DFT results

Cr4Ge2CN [P-3m1], no spin
functional: r²SCAN
cell volume per atom: 11.0 Å3/atom

C8H20AuF6N4P [C2/m], at 1 GPa
functional: HSE06+D3
cell volume per atom: 8.7 Å3/atom
expt.: C8H20AuF6N4P (C2/m) at ambient pressure: volume = 9.40 Å³/atom (90 K, diffraction)

monoclinic Cl6Mg2Mn [C2/m, no. 12], ↑↓↑↓ spin stacking of (001) planes
functional: r²SCAN+rVV10
cell volume per atom: 22.1 Å3/atom

tetragonal Al2Ba2O5 [P4/mmm, no. 123]
functional: LDA
cell volume per atom: 13.0 Å3/atom

tetragonal HgMg3N2O [P4/mmm, no. 123]
functional: GGA-PBEsol
cell volume per atom: 11.8 Å3/atom

K2I3BrF2 [I4mm]
functional: HISS
cell volume per atom: 32.4 Å3/atom

monoclinic InPbSb [Cm, no. 8]
functional: GGA-PBEsol
cell volume per atom: 28.6 Å3/atom

monoclinic Al6CoNi2Pt3 [Pm, no. 6]
functional: r²SCAN
cell volume per atom: 13.1 Å3/atom

orthorhombic Te4VW [Cmm2, no. 35]
functional: rev-vdW-DF2
cell volume per atom: 25.3 Å3/atom

trigonal N2NbSc [P3m1, no. 156]
functional: GGA-PBEsol
cell volume per atom: 10.7 Å3/atom

rhombohedral AuGa4Mg5 [R-3m, no. 166]
functional: GGA-PBEsol
cell volume per atom: 18.9 Å3/atom

monoclinic Co4Mn2Pt3 [C2/m, no. 12], (001) biaxial strain, ε = -2.4%
functional: r²SCAN
remark: doubtful
cell volume per atom: 13.3 Å3/atom

tetragonal CoF3K [P4/mmm, no. 123]
functional: r²SCAN
cell volume per atom: 13.1 Å3/atom
expt.: CoF3K (Pm-3m): volume = 13.49 Å³/atom (diffraction)

rhombohedral Pb7S3Se3Te [R3m, no. 160], (0001) biaxial strain, ε = +2%
functional: GGA-PBEsol
cell volume per atom: 28.3 Å3/atom

orthorhombic C2CuK2O6 [Fdd2, no. 43], at 3 GPa
functional: r²SCAN
cell volume per atom: 12.9 Å3/atom
expt.: C2CuK2O6 (Fdd2) at ambient pressure: volume = 14.11 Å³/atom (diffraction)

orthorhombic HfO2Se2Zr [Pmm2, no. 25], at 8 GPa
functional: rSCAN
cell volume per atom: 18.5 Å3/atom